At the Boltzmann equation in the hybrid HSE06, with Sb's mass set to 74.9 level, BeZnGe2Sb4 (I-42m) (temperature: 300, mass of: Sb, mass: 74.9) (remark: without scattering by electrons; metallic, and in good metals electrons carry most of the heat; the lattice part leaves out scattering by electrons, so may be too high) shows a lattice thermal conductivity along the b axis at room temperature from the Boltzmann transport equation in HSE06 with the atomic mass of one element changed of 24.40 W/mK and a κ_ph parallel to c at room temperature from the Peierls–Boltzmann equation at the HSE06 level, with one element assigned a different mass of 21.46 W/mK. At the HSE06 level, BaCu2SiS4 (I222) shows a formation energy of -1.07 eV/atom. According to r2SCAN+rVV10, MgSc2Te4 (C2/m) has a formation energy of -1.30 eV/atom. According to rev-vdW-DF2, LiN2 (P63/mmc) has a formation energy of -0.35 eV/atom. According to r2SCAN, Ca3GaN3 (P21/c) has a density of 3.78 g/cm³, an energy relative to competing phases of 41 meV/atom and a cohesive energy per atom of 4.27 eV/atom. According to r2SCAN+rVV10, TlAsO2 (Pca21) has a compression modulus of 25 GPa. At the r2SCAN level, Hf2Pd3Zn (P4mm) shows a calculated energy band gap of 0.00 eV. According to r2SCANh, defect chalcopyrite zinc aluminum telluride has a calculated min. direct gap of 2.69 eV, a calculated energy gap including spin-orbit interaction of 2.40 eV, a density of 4.82 g/cm³ and an energy relative to competing phases of -15 meV/atom. As measured, it has a density of 4.95 g/cm³ (defect chalcopyrite, structure assignment uncertain). According to r2SCAN, the (102) surface of CdZn3Te4 (I-42m) has a surface energy per unit area of 0.30 J/m². According to a learned potential, harmonic, on a structure that the potential relaxed and DFT didn't, Sb2O2Se (I4/mmm) has a lowest Γ-point optical phonon frequency from a machine-learned potential (negative if imaginary) of -106 cm⁻¹, an ω_max(Γ) (MLIP, no LO-TO splitting) of 442 cm⁻¹, a phonon ω_min over cell-doubling q (ML potential, < 0 if imaginary) of -84 cm⁻¹, an imaginary soft-mode frequency from an ML potential (most negative value, 0 if none) of -106 cm⁻¹ and an upper limit of the phonon spectrum predicted by an ML potential of 536 cm⁻¹. According to r2SCAN, V2Fe3Si (I41/amd) has a V/N of 12.0 A^3/atom. At the phonons at Γ and the response to a field (r2SCAN) level, BiSc3S6 (P21/m) shows a static dielectric constant ε_s (AMSET input) of 43.8 and an effective energy of the polar optical phonons of 29 meV. At the r2SCAN+rVV10 level, magnesium orthotellurate (R-3) shows a hot-electron scattering time for polar LO-phonon emission of 3.2 fs, a hot-electron cooling rate via polar phonon emission of 24.779 eV/ps, an eff. mass of a hot conduction-band electron of 0.475 m_e and a 1/ε_∞ − 1/ε_0 entering the cooling rate of 0.2034. At the Boltzmann equation in r2SCAN level, ScAlCO (R-3m) (temperature: 300, grain: 20) shows a Tr(κ_L)/3 at room temperature from DFT (r2SCAN) and the Boltzmann transport equation of 17.28 W/mK, a r2SCAN BTE phonon thermal conductivity κ_ph in the direction of poorest heat conduction at room temperature of 16.88 W/mK, a max/min LTC anisotropy at room temperature (DFT-r2SCAN + BTE) of 1.04, a mean relative phonon linewidth at room temperature (BTE, r2SCAN) of 2.11 %, a proportion of κ_L due to wave-like phonon tunnelling at room temperature (Boltzmann equation, r2SCAN) of 1.80 % and an isotropically averaged lattice contribution to the thermal conductivity for a crystallite size of 20 nm at room temperature (DFT, r2SCAN) of 5.99 W/mK. At the r2SCAN level, 4H hexagonal perovskite barium rhodate shows a maximum local magnetic moment of 0.53 Bohr magnetons, a saturation magnetization of 0.17 T, a magnitude of the spin polarisation of the Fermi-level density of states of 98 % and an energy gain of the FM state over the most stable alternative spin configuration of 16 meV per magnetic atom. At the HSE06 level, Sr3Ga2P4 (C2/c) shows a calculated energy band gap of 1.78 eV. According to r2SCAN, Cu(BF4)F (C2/c) has a compression modulus of 24 GPa. At the evGW0 from r2SCAN level, ZnBeO2 (I-42d) shows a minimum direct band gap (evGW0) of 5.82 eV. According to r2SCAN, Ca2BiMnO6 (Cmc21) has a compression modulus of 72 GPa. At the HSE06 level, NaLuCu6O8 (Pm-3) (remark: with a line 95% as strong at 395 cm⁻¹) shows a ν (strongest IR line, HSE06) of 525 cm⁻¹. At the r2SCAN+rVV10 level, gallium nitride(10-10) shows a valence band maximum below the vacuum level of 5.89 eV. In the lab, GaN (P63mc) shows an ionisation energy of 7.5 eV (p-type; sum of electron affinity and band gap). At the HSE06 level, aluminum selenide (Cc) shows a net magnetic moment μ of 0.00 μ_B/atom. At the r2SCAN+rVV10 level, Co4Ni3(0001) (P63/m) shows a vacuum work function of 5.05 eV. According to HSE06, TbSbO4 (P-1) has a V/N of 12.6 A^3/atom. According to Boltzmann equation in r2SCAN, with Li's mass set to 63.5, chalcopyrite lithium indium diselenide (temperature: 300, mass of: Li, mass: 63.5) has an orientation-averaged phonon thermal conductivity at room temperature from the Boltzmann transport equation using r²SCAN and a modified mass for one element of 4.83 W/mK, a r2SCAN Boltzmann-transport lattice thermal conductivity κ_l along the best-conducting direction at room temperature after mass substitution on one element of 5.83 W/mK, a r2SCAN BTE phonon thermal conductivity κ_ph in the direction of poorest heat conduction at room temperature, with one element assigned a different mass of 4.33 W/mK, a lattice thermal conductivity anisotropy κ_max/κ_min at room temperature with one element's mass changed (BTE, r2SCAN) of 1.35, a r2SCAN BTE isotope-pure κ_ph at room temperature, averaged over directions, with one element assigned a different mass of 4.93 W/mK and a mean fractional linewidth ⟨Γ/ω⟩ at room temperature from the phonon BTE (r2SCAN, one element assigned a different mass) of 1.30 %. According to r2SCAN, Ta2V3Si (P63/mmc) has a r.m.s. velocity on the Fermi surface of 2.76 10⁵ m/s, an ω_p (E ∥ a) of 3.12 eV, a ħω_p,b of 3.12 eV and a Drude plasma frequency for E ∥ c of 4.02 eV. At the HSE06 level, trirutile cobalt tantalate shows a calculated min. direct gap of 3.91 eV. In the lab, CoTa2O6 (P42/mnm) shows a band gap of 3.22 eV (trirutile, powder, UV-Vis diffuse reflectance). At the r2SCAN level, SrZnOTe (Cmcm) shows a formation energy of -1.71 eV/atom. According to HSE06, Cu3TaTe4 (P-43m) has a formation energy of -0.40 eV/atom. According to Meep, on r2SCAN+U with the gap of HSE06, Cu6Mn9O20 (Cm) has an extinction ratio of the wire grid at 248 nm of 21.2 dB and a WGP transmission T (λ = 248 nm) of 47 %. At the r2SCAN level, Sc2Nb3Si3 (Amm2) shows a formation energy of -0.74 eV/atom. According to r2SCAN+rVV10, Na7Cd5 (C2/m) has a spectral width of the hyperbolic region of 0.00 eV, a chroma of 2, a L* colour parameter of 88, an a* of -2, a b* (yellowness/blueness) of 1 and a plasma energy (minimum over polarisation directions) of 3.52 eV.